Simulation summary

We ran HSE12 on tetragonal As1 Ca4 Sb1 (P4/mmm, no. 123) (remark: without LO-TO splitting) and found that its highest Γ-point phonon frequency is 212 cm⁻¹.

We ran LC-ωPBE+SOC on HfTiN2S (I4mm) (-0.5% biaxial strain in the (001) plane) and found that its softest optical mode frequency at q = 0 (negative if unstable) is 48.20 cm⁻¹.

When rhombohedral Cr2 Mn1 Mo1 (R-3m, no. 166) is calculated with MACE-MPA-0 (machine-learned potential), the enthalpy of formation is 0.1 eV/atom.

When cubic Cu1 Rh1 Y1 Zn1 (F-43m, no. 216) is calculated with HSE06, the bulk modulus B is 104 GPa.

When tetragonal Al2 Ga3 N5 (I-4m2, no. 119) is calculated with DD-r²SCANH, the calculated band gap is 4.5 eV. Measurements on Al0.4Ga0.6N (alloy, wurtzite, P63mc) find a band gap of 4.22 eV (film, 295 K, optical transmission).

When monoclinic Br2 Cl2 K1 Na2 Tl1 (P2/m, no. 10) is calculated with HSE03, the bulk modulus B is 19 GPa.

When Au2In (Fd-3m) is calculated with WC, the V/N is 20 Å³ per atom.

We ran r2SCAN on beta-LuBO₃ and found that its V/N is 11 Å³ per atom. In the lab, it shows a volume of 11.31 Å³/atom (diffraction).

We ran r2SCAN on monoclinic Se3 Sn1 Te3 Zr2 (Cm, no. 8) and found that its average DOS within approximately ±0.2 eV of the Fermi level is 0.230 states/eV per atom.

When Sc4HfZrIn2 (I4/mmm) is calculated with LAK (remark: doubtful: it includes the strain energy of another functional's geometry), the enthalpy of formation is -0.2 eV/atom.

We ran PBEsol on tetragonal Ba4 Hg1 (I4/m, no. 87) (lattice fixed to that of Ba₄Zn) and found that its average DOS within approximately ±0.2 eV of the Fermi level is 1.207 states/eV per atom.

When Sc3Zr (Pm-3m) is calculated with MACE-MPA-0 (machine-learned potential), the enthalpy of formation is 0.0 eV/atom.

When trigonal Be1 S5 Se3 Zn7 (P3m1, no. 156) is calculated with PBEsol, the Debye temperature (elastic) is 337.3 K.

When tetragonal Au1 Pd1 Zn1 (I4mm, no. 107) is calculated with r2SCAN, the ab-plane ρ × λ is 11.02 10⁻¹⁶ Ω m² and the out-of-plane (c-axis) ρλ product is 9.927 10⁻¹⁶ Ω m².

We ran r2SCAN on trigonal Ge9 Si7 (P3m1, no. 156) (uniaxial strain ε = +0.8% along [0001]) and found that its energy difference ΔE with respect to the unstrained lattice is 0.826 meV per atom and its uniaxial stress (+ tensile, − compressive) is 1.532 GPa.

We ran r2SCAN on tetragonal Ca3 Ga1 Zn2 (P4/mmm, no. 123) and found that its softest optical mode frequency at q = 0 (negative if unstable) is 84.84 cm⁻¹.

When Ru4Zn3NiP4 (P-43m) is calculated with LDA (remark: doubtful), the average DOS within approximately ±0.4 eV of the Fermi level is 0.548 states/eV per atom.

When hexagonal Ba1 Cu4 Sr1 (P6/mmm, no. 191) is calculated with HSE12, the calculated band gap is 0.0 eV.

When orthorhombic Ga6 In1 P7 (Imm2, no. 44) (+2.4% equibiaxial strain in (001), other strain components zero) is calculated with MS0, the calculated band gap is 1.8 eV.

We ran MACE-MPA-0+D3(BJ) (machine-learned potential) on orthorhombic Hf2 N2 Se1 (Immm, no. 71) and found that its softest optical mode frequency at q = 0 (negative if unstable) is 20.77 cm⁻¹.

We ran DD-r²SCANH on hexagonal Ga1 In1 O7 Zn4 (P6₃/mmc, no. 194) (+1.2% isotropic strain within the (0001) plane) and found that its calculated band gap is 3.7 eV. In the lab, Ga1 In1 O7 Zn4 (amorphous) shows an optical gap of 2.85 eV (298 K, nominal target composition, film Zn content differs, Tauc plot).

We ran SevenNet-0 (machine-learned potential) on tetragonal Ba2 Ir1 Ni1 O6 (I4/mmm, no. 139) (lattice fixed to that of Sr₂IrNiO₆) and found that its softest optical mode frequency at q = 0 (negative if unstable) is 95.93 cm⁻¹.

We ran PBEsol on rhombohedral Pb5 S1 Se2 Te2 (R3m, no. 160) and found that its calculated Eg (direct) is 0.376 eV.

When trigonal Cu2 K1 Na1 Te2 (P-3m1, no. 164) is calculated with PBEsol (remark: doubtful), the relative permittivity εr (electronic contribution, averaged over directions) is 9.056, the isotropic average of the lattice thermal conductivity tensor at 300 K is 2.327 W/(m·K), the κL (⊥ c, 300 K) is 3.170 W/(m·K), the phonon thermal conductivity along the c-axis at 300 K is 0.642 W/(m·K), the isotropic average of the lattice thermal conductivity tensor at 300 K in the absence of isotopic disorder is 2.351 W/(m·K) and the long-wavelength index of refraction (isotropic average) is 3.009.